Task: estimate the DFT-r2SCAN result for hexagonal ZrSSe [#186] (using the MoSSe cell parameters).
Answer: calculated bandgap 0.00 eV
Experiment gives unstrained ZrSSe (alloy, P-3m1) a band gap of 1.32 eV (optical absorption).